DFT results

r2SCAN+rVV10 run on BaTeS3 (Pnma, orthorhombic) finished: volume = 28.2 Å³/atom
r2SCAN run on LaPt2Al2 (Cmme, orthorhombic), no spin finished: volume = 19.5 Å³/atom
r2SCAN run on HfP2 (Pnma, orthorhombic) finished: volume = 16.4 Å³/atom
r2SCAN run on RbMn4Se8 (R-3m, rhombohedral) finished: volume = 29.6 Å³/atom
r2SCAN+rVV10 run on antiperovskite Y3TlC (Pm-3m) finished: volume = 23.4 Å³/atom
r2SCAN run on BaMg2O3 (Immm) finished: volume = 13.2 Å³/atom
r2SCAN run on Zr6Rh7Ga16 (Fm-3m, cubic) finished: volume = 16.1 Å³/atom
r2SCAN run on Zr2Cr4Si5 (Ibam, orthorhombic) finished: volume = 14.1 Å³/atom; vs expt.: volume 13.99 Å³/atom (diffraction)
r2SCAN run on Ta2Mo3 (I4/mmm, tetragonal) finished: volume = 16.5 Å³/atom
r2SCAN run on Sr2SnSe4 (Ama2, orthorhombic) finished: volume = 30.9 Å³/atom
r2SCAN+rVV10 run on Ta6W5Ir (Immm, orthorhombic) finished: volume = 16.5 Å³/atom
r2SCAN+rVV10 run on half-Heusler TiPdSn finished: volume = 19.4 Å³/atom
r2SCAN run on ZrPtAl (P-62m, hexagonal) finished: volume = 17.7 Å³/atom
r2SCAN run on Y12Zr12ON18 (C2/m, monoclinic), no spin finished: volume = 15.0 Å³/atom
r2SCAN run on Cu2BeSiTe4 (I-4, tetragonal) finished: volume = 25.1 Å³/atom
r2SCAN run on Hf3ZnN (Cmcm, orthorhombic) finished: volume = 16.3 Å³/atom